intermetallic Zr4Mo4Al3Ga (space group Amm2), biaxially strained by -2.4% in the (001) plane by LDA -> calculated band gap 0.00 eV
wurtzite InSb, biaxially strained by -1.5% in the (0001) plane by GGA-PBEsol -> energy relative to the unstrained cell 4.612 meV/atom, mean in-plane stress, positive in tension -1.451 GPa
BBa2BrO3 (space group P321) by LDA -> highest zone-centre vibration of the computed cell 1243 cm⁻¹
CaScCuTe3 (space group Cmcm) by r²SCAN -> formation energy -1.24 eV/atom
indium scandium aluminum antimonide InScAl2Sb4 (space group I-4) by PET-OMat-S (machine-learned potential) -> lowest optical phonon at the zone centre (negative if imaginary) 47.61 cm⁻¹
anatase-type NOTa, biaxially strained by -0.75% in the (001) plane by HSE -> calculated smallest direct gap 3.077 eV [lab value: unstrained NOTa (C2/m): smallest direct gap 2.59 eV (powder, optical)]
Al2SSe2 (space group C2/m) by r²SCAN -> density 3.971 g/cm³, mean distance to the nearest neighbour 2.422 Å, lattice constant a 6.225 Å, lattice constant b 11.02 Å, lattice constant c 6.240 Å, β of the conventional cell 107.7 °
Pb2SeTe (space group Pmm2), +2.4% axial strain in the [010] direction by HISS (remark: without LO-TO splitting) -> highest zone-center phonon 98 cm-1
intermetallic NiCu2Ag2 (space group Cm) by PET-OMat-S (machine-learned potential) -> formation energy 0.14 eV/atom
sodium lithium rhodium hydride Na2LiRhH6 (space group P-3m1), +1.6% biaxial (0001) strain at constant perpendicular cell length by RS-DDH -> calculated smallest direct gap 5.788 eV
Al3InP2Sb2 (space group P3m1) by LDA -> lowest optical phonon at the zone centre (negative if imaginary) 40.24 cm⁻¹
Sc3Bi2S (space group Immm) by HSE (remark: without LO-TO splitting) -> highest zone-center phonon 285 cm-1
intermetallic Ru3Rh2Al5 (space group P2/m), using the Ru3Ni2Al5 cell parameters by r2SCAN+rVV10 -> calculated band gap 0.00 eV
intermetallic CaAuAg (space group Imm2) by HSE -> bulk modulus 58 GPa
intermetallic BaNi3Ga2 (space group P6/mmm) by GGA-PBEsol -> formation energy -0.34 eV/atom
CdBe3S3Se (space group Pmm2), +3% uniaxial strain along [100], other dimensions held by TASK -> calculated band gap 3.88 eV
intermetallic InGaBi2 (space group P3m1) by AM05 (remark: doubtful: it includes the strain energy of another functional's geometry) -> formation energy 0.05 eV/atom
indium tantalum oxide InTaO4 (space group Cmmm), +3% shear deformation between [010] and [100] by r²SCAN -> mean distance to the nearest neighbour 2.004 Å, shortest distance from In to its first shell of neighbours 2.119 Å, longest distance from In to its first shell of neighbours 2.225 Å
strontium calcium phosphide SrCa2P2 (space group P-3m1) by GGA-PBEsol -> electron effective mass 0.70 m_e
Cl5Fr2OW (space group I4mm), biaxially strained by +3% in the (001) plane by r²SCAN -> lattice constant a 7.466 Å, lattice constant c 10.49 Å, density 4.678 g/cm³, mean distance to the nearest neighbour 2.557 Å, strain normal to the (001) plane -2.713 %
α-AsRh2 by HSE -> volume 15.1 Å³/atom
intermetallic LiZrPtGa (space group F-43m) by LDA -> hole mass (harmonic mean over directions) 0.687 m_e
rubidium potassium calcium hydride RbKCaH4 (space group I4mm), +1.8% shear deformation between [001] and [100] by r²SCAN -> calculated smallest direct gap 3.858 eV
KVI3 (space group P63/mmc) by PBEsol+SOC (remark: not the ground state) -> largest spin moment on one atom 2.612 μB, largest orbital moment on one atom, in size 0.030 μB
CuGaSeTe (space group Cc) by GGA-PBEsol -> elastic Debye temperature 254.2 K
BC2Zr6 (space group P-31m) by HSE12s -> volume 17.8 Å³/atom
scandium zirconium vanadium phosphide ScZrV2P2 (space group I4mm) by GGA-PBEsol -> density of states within about 0.2 eV of the Fermi level 0.404 states/eV per atom, shear modulus (Hill average) 100.7 GPa, Young's modulus (Hill average) 252.2 GPa, elastic constant C11 253.3 GPa, elastic constant C12 151.0 GPa, elastic constant C13 96.31 GPa
barium lead sulfide Ba2PbS3 (space group P-3m1) by r²SCAN (remark: doubtful) -> hole mass (harmonic mean over directions) 0.559 m_e
L21 Pd2SnZr by LDA (remark: without LO-TO splitting) -> highest zone-center phonon 166 cm-1
tantalum niobium arsenide Ta3NbAs4 (space group C2) by HSE -> volume 17.2 Å³/atom
intermetallic YHfAg4 (space group Cmmm) by r²SCAN -> volume 19.7 Å³/atom
barium lanthanum carbide Ba3LaC4 (space group I4/mmm) by MACE-MPA-0 (machine-learned potential) (remark: doubtful: it relaxed to a cell whose proportions differ from the given one's by over 8%) -> formation energy 1.04 eV/atom